Computed values

Task: estimate the mBEEF result for HfTeH2 in R3m.
Answer: volume per atom 13.5 Å³ per atom

Task: estimate the r2SCAN+rVV10 result for MgZn4S5 in I-4m2.
Answer: volume per atom 19.9 Å³ per atom

Task: estimate the MACE-MPA-0 (machine-learned potential) result for CdCo₂P₂ in I4/mmm ((100) biaxial strain, ε = +1.5%).
Answer: volume per atom 13.7 Å³ per atom

Task: estimate the r2SCAN+SOC result for CsRbThGeS₄ in P2/m.
Answer: volume per atom 29.4 Å³ per atom

Task: estimate the DFT-HSE06 result for cobalt disilicide in I4/mcm.
Answer: volume per atom 11.7 Å³ per atom
In the lab, CoSi2 (Fm-3m) shows a volume of 12.87 Å³/atom (diffraction).

Task: estimate the DFT-HSE06 result for PdO₂F in C222₁.
Answer: volume per atom 12.0 Å³ per atom

Q: What does PET-OMat-S (machine-learned potential) give for magnesium sulfide in F4̄3m?
A: The volume per atom is 23.1 Å³ per atom.
Experimentally, MgS (Fm-3m) has a volume of 17.61 Å³/atom (diffraction).

Task: estimate the DFT (LDA) result for Mg2CdZn3S6 in P3m1.
Answer: volume per atom 16.5 Å³ per atom

Q: What does DFT-r2SCAN give for Tl₂TeSeO₆F₂ in Pm?
A: The volume per atom is 16.7 Å³ per atom.

Q: What does DFT-r2SCAN give for SnSi₄GeC₄ in Cm?
A: The volume per atom is 13.1 Å³ per atom.

Q: What does DFT (LDA) give for Cd₃Hg₃Se₅Te in P3m1?
A: The volume per atom is 28.8 Å³ per atom.

Q: What does optB88-vdW give for CaCu₂O₃ in Pmmn?
A: The volume per atom is 12.3 Å³ per atom.

Q: What does DFT-r2SCAN give for tantalum digermanide in P6₂22?
A: The volume per atom is 16.0 Å³ per atom.
Measurements on it find a volume of 15.79 Å³/atom (diffraction).

Task: estimate the optB88-vdW result for ZrSn₂S₄Se₂ in P3m1 (uniaxial [112̄0] strain of +3%).
Answer: volume per atom 24.8 Å³ per atom

Task: estimate the vdW-DF-cx result for CsKLa₂O₄ in P6̄m2.
Answer: volume per atom 19.5 Å³ per atom

Q: What does PET-OMat-S (machine-learned potential) give for Cu₂SiSe₃ in Imm2?
A: The volume per atom is 21.3 Å³ per atom.

Q: What does DFT-PBEsol give for Y2AgGa in P4/mmm?
A: The volume per atom is 22.5 Å³ per atom.

Task: estimate the DFT-PBEsol result for Sc₄AlN₅ in I4/m.
Answer: volume per atom 10.6 Å³ per atom

Q: What does DFT-HSE06 give for Sr2ScBiO6 in R-3?
A: The volume per atom is 13.7 Å³ per atom.

Q: What does DFT-r2SCAN give for RbK₄F₅ in C2/m?
A: The volume per atom is 19.5 Å³ per atom.

Task: estimate the DFT (LDA) result for Pt₃VSe₂Te₆ in P3m1 (remark: doubtful).
Answer: volume per atom 22.7 Å³ per atom

Task: estimate the DFT-PBEsol result for In₂STe₂ in Cm.
Answer: volume per atom 32.1 Å³ per atom

Task: estimate the SCAN+rVV10 result for LiSiNO in R3m.
Answer: volume per atom 9.4 Å³ per atom

Task: estimate the DFT-r2SCAN result for SnB₂TiS₆ in R3̄ ((0001) biaxial strain, ε = -0.5%).
Answer: volume per atom 20.1 Å³ per atom